DFT results

TaSn3Se8 (P2/m) by PBE+D3(BJ) → cell length a 5.989 Å, b 3.721 Å, cell parameter along the c axis 13.49 Å, mass density 6.457 g/cm3, mean nearest-neighbour distance 2.661 Å, cell angle beta (conventional cell) 90.57 °
Ge5 N8 Si1 (Pm), Al on the Ge site (Al_Ge) (site 2 of 5), 1 out of 10 by GGA-PBEsol → cell length a 8.009 Å, b 3.046 Å, cell parameter along the c axis 7.989 Å, mean distance between the dopant and its 4 nearest neighbours 1.841 Å, volume change per atom 0.344 %
Ge1 N2 Zn1 (R3m), Al on the Zn site (Al_Zn), 1 out of 7 by GGA-PBE → cell length a 3.240 Å, cell parameter along the c axis 15.82 Å, mean distance between the dopant and its 4 nearest neighbours 1.899 Å, volume change per atom 0.046 %
AlVC2 (P3m1), Ti substituting for V (4-fold site), 1 in 8 by GGA-PBEsol → cell length a 3.404 Å, cell parameter along the c axis 8.404 Å, mean distance between the dopant and its 4 nearest neighbours 2.097 Å, volume change per atom 0.840 %
coesite (SiO2) by r²SCAN → cell length a 7.150 Å, b 12.40 Å, cell parameter along the c axis 7.137 Å, cell angle beta (conventional cell) 119.5 ° [lab value: a = 8.711, b = 4.864, c = 10.714 Å (moganite, monoclinic I2/a, 100 K, synchrotron X-ray powder diffraction, on the paper's own axes)]
δ-TiN, O on the N site (O_N), 3.7% O doping by GGA-PBE → cell length a 4.250 Å, mean distance between the dopant and its 6 nearest neighbours 2.218 Å, volume change per atom 0.176 %
Pt1 Se2 Te2 V1 (Pm), As on the Se site (As_Se) (next to 2 Pt and 1 V), 1 out of 8 by PBE+D3(BJ) → cell length a 5.772 Å, b 3.731 Å, cell parameter along the c axis 6.112 Å, mean distance between the dopant and its 3 nearest neighbours 2.565 Å, volume change per atom -0.056 %
As1 Na2 P1 Re2 (P4mm), +3% biaxial strain in the (001) plane by GGA-PBE → cell length a 4.085 Å, cell parameter along the c axis 7.029 Å
Ti2SiGe (Pmmm) by GGA-PBEsol → cell length a 3.615 Å, b 3.765 Å, cell parameter along the c axis 4.371 Å
Mg3 Te8 Zn5 (Pmm2), Al on the Zn site (Al_Zn) (site 3 of 3), 1 out of 10 by r²SCAN → cell length a 4.461 Å, b 17.81 Å, cell parameter along the c axis 6.203 Å, mean distance between the dopant and its 4 nearest neighbours 2.689 Å, volume change per atom 1.091 %
Al2 Cu1 (Cmcm) by GGA-PBEsol → cell length a 3.763 Å, b 11.66 Å, cell parameter along the c axis 3.896 Å
O5 P1 Sb1 (C2/c), N on the O site (N_O) (site 3 of 3), 1 out of 20 by DFT-LDA → cell length a 6.732 Å, b 8.071 Å, cell parameter along the c axis 7.035 Å, avg. dopant–NN distance 1.623 Å, volume change per atom 0.693 %
Cd2 S1 Te1 (P3m1), at a (0001) biaxial strain of -0.75%, indices referred to the ordered structure's axes by GGA-PBEsol → cell length a 4.305 Å, cell parameter along the c axis 7.224 Å
O5 Ta2 (Pbam) by DFT-LDA → cell length a 5.630 Å, b 11.74 Å, cell parameter along the c axis 3.525 Å, mass density 6.299 g/cm3, mean nearest-neighbour distance 1.850 Å, mean interatomic distance between tantalum and its 5 nearest neighbouring atoms 1.909 Å [lab value: O5 Ta2 (rhombic): density = 8.2 g/cm³]
Cr1 N7 Ti5 Zr1 (I4mm) by GGA-PBEsol → cell length a 3.017 Å, cell parameter along the c axis 29.62 Å
rhombohedral BaTiO3 (R3m), Rb on the Ba site (Rb_Ba), biaxial ε_∥ = -1.6% on (0001), doping level 1/7 by GGA-PBE → cell length a 5.647 Å, cell parameter along the c axis 7.126 Å, mean distance between the dopant and its 12 nearest neighbours 2.888 Å, volume change per atom -0.082 %
CoNi4Si10 (Immm), Ag substituting for Ni (site 2 of 2), 1 in 8 by GGA-PBE → cell length a 3.872 Å, b 5.493 Å, cell parameter along the c axis 19.39 Å, mean distance between the dopant and its 8 nearest neighbours 2.537 Å, volume change per atom 3.931 %
GaAlAs2 (P3m1), Ti substituting for Ga (site 3 of 3), 1 in 9 by GGA-PBEsol → cell length a 4.017 Å, cell parameter along the c axis 19.83 Å, mean distance between the dopant and its 4 nearest neighbours 2.483 Å, volume change per atom 0.485 %
As2 Ga3 Sb1 (Imm2) by GGA-PBEsol → cell length a 4.110 Å, b 12.32 Å, cell parameter along the c axis 5.808 Å, mass density 5.428 g/cm3, mean nearest-neighbour distance 2.480 Å, mean interatomic distance between arsenic and its 4 nearest neighbouring atoms 2.467 Å
Al1 As1 Ga3 Sb3 (R3m) by GGA-PBEsol → cell length a 4.252 Å, cell parameter along the c axis 41.60 Å
Br2 Cr1 O2 V1, two-dimensional crystal by GGA-PBE → cell length a 3.370 Å, b 3.836 Å, mean nearest-neighbour distance 2.153 Å, thickness excluding van der Waals radii 5.430 Å, mean interatomic distance between vanadium and its 4 nearest neighbouring atoms 2.036 Å, mean interatomic distance between chromium and its 4 nearest neighbouring atoms 2.036 Å
C2 Ge1 Si3 (Imm2) by GGA-PBEsol → cell length a 3.130 Å, b 10.28 Å, cell parameter along the c axis 4.853 Å, mass density 3.849 g/cm3, mean nearest-neighbour distance 1.987 Å, smallest interatomic separation 1.907 Å
Cd2 Se1 Te1 (P3m1) by GGA-PBEsol → cell length a 4.443 Å, cell parameter along the c axis 7.272 Å, mass density 5.761 g/cm3, mean nearest-neighbour distance 2.680 Å, smallest interatomic separation 2.633 Å
Ca2 Cl1 N1 (P-3m1), O on the N site (O_N), 1 out of 9 by GGA-PBE → cell length a 3.615 Å, cell parameter along the c axis 6.858 Å, mean distance between the dopant and its 6 nearest neighbours 2.471 Å, volume change per atom -0.592 %
La2Cl3I3 (Amm2) by DFT-LDA → cell length a 9.240 Å, b 4.280 Å, cell parameter along the c axis 11.96 Å
N4 Si3 (P1) by GGA-PBE → cell length a 5.663 Å, b 7.811 Å, cell parameter along the c axis 7.810 Å
K2NiF4-type Rb2CdCl4 by GGA-PBEsol → cell length a 5.179 Å, cell parameter along the c axis 16.00 Å, mass density 3.289 g/cm3, mean nearest-neighbour distance 2.757 Å, smallest interatomic separation 2.569 Å [lab value: a = 5.195, c = 16.13 Å (single crystal, 295 K, single-crystal X-ray diffraction)]
β-TaNO (P21/c), S on the N site (S_N), 1 out of 8 by GGA-PBEsol → cell length a 5.035 Å, b 5.092 Å, cell parameter along the c axis 5.297 Å, mean distance between the dopant and its 4 nearest neighbours 2.341 Å, volume change per atom 4.679 %
NiWO4 (P2/c) by GGA-PBEsol → cell length a 4.532 Å, b 5.625 Å, cell parameter along the c axis 4.907 Å, mass density 8.137 g/cm3, mean nearest-neighbour distance 1.885 Å, cell angle beta (conventional cell) 90.05 ° [lab value: a = 4.599, b = 5.664 Å (monoclinic wolframite, 300 K, powder XRD, on the paper's own axes)]
CdTi2SnO6 (R3), V substituting for Sn, 1 in 4 by GGA-PBEsol → cell length a 5.253 Å, cell parameter along the c axis 15.03 Å, mean distance between the dopant and its 6 nearest neighbours 2.114 Å, volume change per atom -2.999 %
C1 N1 Zr3 (R3c) by GGA-PBEsol → cell length a 5.657 Å, cell parameter along the c axis 15.80 Å
As1 Br2 Rb1 Sn2 (P-6m2) by GGA-PBEsol → cell length a 4.204 Å, cell parameter along the c axis 12.20 Å